Q: What does PBE give for InGaAl2O6 (indium gallium aluminum oxide) (R3, #146)?
A: The lattice constant a is 5.052 Å, the lattice constant c is 13.73 Å, the D_calc is 5.493 g/cm³, the ⟨d_NN⟩ is 1.929 Å, the shortest bond length from O to its first coordination sphere is 1.881 Å and the d_max from O to its first coordination shell is 2.171 Å.

Q: What does PBE give for Ga6AlSb7 (gallium aluminum antimonide) (R3, #146)?
A: The lattice constant a is 11.63 Å, the lattice constant c is 10.76 Å, the D_calc is 5.127 g/cm³ and the ⟨d_NN⟩ is 2.691 Å.

Task: estimate the PBEsol result for Si2GeN4 (P21/m, #11) (ε_[010] = -1%, uniaxial).
Answer: lattice constant a 7.758 Å, cell parameter along the b axis 2.936 Å, lattice constant c 7.790 Å, D_calc 3.982 g/cm³, ⟨d_NN⟩ 1.746 Å and shortest bond length from Ge to its first coordination sphere 1.812 Å

Q: What does LDA give for Ga3PAsSb (Imm2, #44)?
A: The lattice constant a is 4.022 Å, the cell parameter along the b axis is 4.023 Å, the lattice constant c is 17.02 Å, the D_calc is 5.269 g/cm³ and the ⟨d_NN⟩ is 2.433 Å.

Q: What does rev-vdW-DF2 give for TaWS4 (tantalum tungsten sulfide) (P-6m2, #187)?
A: The lattice constant a is 3.245 Å, the lattice constant c is 12.27 Å, the D_calc is 7.318 g/cm³ and the ⟨d_NN⟩ is 2.445 Å.

When Eu3Sb5O12 (I-43m) is measured, a = 11.036 Å (diffraction).
Task: estimate the PBEsol result for Eu3Sb5O12 (I-43m, #217).
Answer: lattice constant a 10.84 Å, D_calc 6.561 g/cm³ and ⟨d_NN⟩ 2.040 Å

When VZn3 (Pm-3m) is measured, a = 3.848 Å (diffraction).
Q: What does PBE give for VZn3 (Pm-3m)?
A: The lattice constant a is 3.824 Å, the D_calc is 7.337 g/cm³ and the ⟨d_NN⟩ is 2.704 Å.

Experimentally, unstrained V2AlC (P63/mmc) has a = 2.918 Å (powder, X-ray diffraction) and a density of 4.87 g/cm³ (theoretical density from lattice parameters).
Q: What does r²SCAN give for vanadium aluminum carbide MAX phase (P63/mmc, #194) (biaxially strained by +2% in the (0001) plane)?
A: The lattice constant a is 2.945 Å, the lattice constant c is 12.95 Å, the D_calc is 4.810 g/cm³, the ⟨d_NN⟩ is 2.202 Å, the shortest bond length from Al to its first coordination sphere is 2.731 Å and the d_max from Al to its first coordination shell is 2.945 Å.

Task: estimate the PBEsol result for Mo4MnFeB4 (molybdenum manganese iron boride) (P4/m, #83) (biaxially strained by +1% in the (001) plane).
Answer: lattice constant a 5.780 Å, lattice constant c 3.113 Å, D_calc 8.586 g/cm³, ⟨d_NN⟩ 2.132 Å, shortest bond length from Fe to its first coordination sphere 2.334 Å and d_max from Fe to its first coordination shell 2.334 Å

Task: estimate the r²SCAN result for TaVNb2O10 (tantalum vanadium niobium oxide) (Cm, #8) (under 2.5 GPa pressure) (remark: doubtful: the cell's symmetry or starting geometry may have kept it from a lower structure).
Answer: lattice constant a 7.570 Å, cell parameter along the b axis 7.470 Å and lattice constant c 6.811 Å

Q: What does r2SCAN+D3(BJ) give for MoReS4 (molybdenum rhenium sulfide) (R3m, #160) (under 6 GPa pressure)?
A: The lattice constant a is 3.133 Å, the lattice constant c is 34.41 Å, the D_calc is 6.991 g/cm³, the ⟨d_NN⟩ is 2.379 Å, the shortest bond length from S to its first coordination sphere is 2.368 Å and the d_max from S to its first coordination shell is 2.385 Å.

Task: estimate the PBEsol result for Zr4CN3 (R-3m, #166) (biaxially strained by -1.2% in the (0001) plane).
Answer: lattice constant a 3.204 Å, lattice constant c 32.06 Å, D_calc 7.322 g/cm³, ⟨d_NN⟩ 2.273 Å, shortest bond length from N to its first coordination sphere 2.268 Å and d_max from N to its first coordination shell 2.309 Å

Task: estimate the PBEsol result for Pb4GeSeTe4 (R3m).
Answer: lattice constant a 4.419 Å, lattice constant c 54.69 Å, D_calc 8.030 g/cm³, ⟨d_NN⟩ 3.076 Å, shortest bond length from Se to its first coordination sphere 2.950 Å and d_max from Se to its first coordination shell 3.008 Å

Task: estimate the PBE result for Sc3V3Tl2C2 (scandium vanadium thallium carbide) (P-4m2, #115) (biaxially strained by +0.5% in the (110) plane).
Answer: lattice constant a 4.349 Å, lattice constant c 8.615 Å, D_calc 7.343 g/cm³, ⟨d_NN⟩ 2.313 Å, shortest bond length from Sc to its first coordination sphere 2.174 Å and d_max from Sc to its first coordination shell 2.262 Å

Task: estimate the PBEsol result for Mg2Zn3O5 (magnesium zinc oxide) (R3m, #160) (biaxially strained by +0.8% in the (0001) plane).
Answer: lattice constant a 3.252 Å, lattice constant c 39.13 Å, D_calc 4.513 g/cm³, ⟨d_NN⟩ 1.976 Å, shortest bond length from O to its first coordination sphere 1.972 Å and d_max from O to its first coordination shell 1.986 Å

Q: What does PBE give for the Mn-Fe-Pt-Co compound MnFePtCo9 (P3m1, #156)?
A: The lattice constant a is 5.081 Å, the lattice constant c is 6.230 Å, the D_calc is 9.968 g/cm³, the ⟨d_NN⟩ is 2.512 Å, the shortest bond length from Pt to its first coordination sphere is 2.541 Å and the d_max from Pt to its first coordination shell is 2.567 Å.

Q: What does PBE+D3(BJ) give for HfSnS2Se2 (P3m1, #156)?
A: The lattice constant a is 3.704 Å, the lattice constant c is 11.87 Å, the D_calc is 6.113 g/cm³, the ⟨d_NN⟩ is 2.609 Å, the shortest bond length from S to its first coordination sphere is 2.547 Å and the d_max from S to its first coordination shell is 2.595 Å.

Task: estimate the PBE result for the Mo-Co-Ni compound Mo4CoNi (R-3m, #166) (under 3 GPa pressure).
Answer: lattice constant a 4.349 Å, lattice constant c 16.82 Å, D_calc 9.070 g/cm³, ⟨d_NN⟩ 2.320 Å, shortest bond length from Mo to its first coordination sphere 2.294 Å and d_max from Mo to its first coordination shell 2.709 Å

Q: What does PBE give for the Ni-Fe compound Ni3Fe (I4/mmm, #139) (ε_[110] = +1.5%, uniaxial)?
A: The lattice constant a is 3.569 Å, the lattice constant c is 7.015 Å, the D_calc is 8.622 g/cm³, the ⟨d_NN⟩ is 2.502 Å, the shortest bond length from Fe to its first coordination sphere is 2.502 Å and the d_max from Fe to its first coordination shell is 2.541 Å.

Task: estimate the PBEsol result for AlGaP2 (aluminum gallium phosphide) (P-4m2, #115) (P-4m2 configuration, 22% heteroatomic pairs).
Answer: lattice constant a 3.863 Å, lattice constant c 16.36 Å, D_calc 3.237 g/cm³ and ⟨d_NN⟩ 2.363 Å

Q: What does PBE give for Ta4NbC5 (tantalum niobium carbide) (I4/mmm, #139)?
A: The lattice constant a is 3.168 Å, the lattice constant c is 22.39 Å, the D_calc is 12.96 g/cm³ and the ⟨d_NN⟩ is 2.232 Å.

Q: What does PBE+D3(BJ) give for BiVS4 (bismuth vanadium sulfide) (P2/m, #10) (biaxially strained by +2% in the (100) plane)?
A: The lattice constant a is 5.176 Å, the cell parameter along the b axis is 3.578 Å, the lattice constant c is 6.716 Å, the D_calc is 5.193 g/cm³, the ⟨d_NN⟩ is 2.430 Å and the shortest bond length from S to its first coordination sphere is 2.336 Å.

When HfTiO4 (Pbcn) at ambient pressure is measured, the density is 7.21 g/cm³.
Task: estimate the PBEsol result for hafnium titanate (I-4m2, #119) (under 5 GPa pressure).
Answer: lattice constant a 3.862 Å, lattice constant c 9.875 Å, D_calc 6.548 g/cm³ and ⟨d_NN⟩ 1.962 Å

Task: estimate the PBE+U result for Pd2CoF6 (P42/mnm).
Answer: lattice constant a 4.950 Å and lattice constant c 10.07 Å